Calculated properties

We ran HSE on Pb3Zr2O7 (I4/mmm) and found that its calculated band gap is 3.05 eV. We ran GGA-PBEsol on PbSi3Ge4 (P3m1) (-3% biaxial strain in the (0001) plane) and found that its density of states within about 0.4 eV of the Fermi level is 0.206 states/eV per atom and its mean in-plane stress, positive in tension is -4.322 GPa. When ordered Ga0.125Al0.875P (Pm) is calculated with HSE, the calculated smallest direct gap is 2.598 eV. When a sheet of ordered Bi2Se0.5Te2.5 (+3.6% uniaxial strain in its plane, at right angles to a shortest lattice vector) is calculated with GGA-PBE, the electron affinity is 4.72 eV. When rutile MnF2 (P42/mnm) is calculated with PET-OMat-S (machine-learned potential), the volume is 13.8 Å³/atom. When it is measured, the volume is 13.11 Å³/atom (diffraction). We ran AM05 on face-centered cubic lithium and found that its density of states within about 0.2 eV of the Fermi level is 0.494 states/eV per atom, its mean Fermi velocity is 7.987 10⁵ m/s, its shear modulus (Hill average) is 5.72 GPa, its Young's modulus (Hill average) is 14.88 GPa, its elastic constant C11 is 14.40 GPa and its elastic constant C12 is 11.37 GPa. In the lab, Li (bcc, Im-3m) shows a Young's modulus of 11.5 GPa. In the lab, Li (phase not stated) shows a shear modulus of 4.2 GPa (83 K, low reliability). We ran SevenNet-0 (machine-learned potential) on ordered Mg0.5Zn0.5F2 (I41/amd) and found that its formation energy is -2.75 eV/atom. We ran DFT-LDA on Cu3Al3N2F6 (P-4m2) (at 2 GPa) (remark: doubtful: the gap is so narrow that the bands may be crossed or inverted) and found that its calculated smallest direct gap is 0.147 eV.